Calculations on zinc-blende GaSb (space group F-43m) with r²SCAN+D3(BJ) (remark: doubtful: it includes the strain energy of another functional's geometry) yield a formation enthalpy of -0.21 eV/atom. As measured, GaSb (F-43m) has a formation enthalpy of -41.8 kJ/mol (298 K).
Calculations on the (001) surface plane of aluminum nitride (AlN) (space group Fm-3m, cubic) (4.0 Å film) with PBEsol+D3 yield a calculated Eg^dir of 3.266 eV. In the lab, AlN (F-43m) shows a smallest direct gap of 5.93 eV (film, spectroscopic ellipsometry).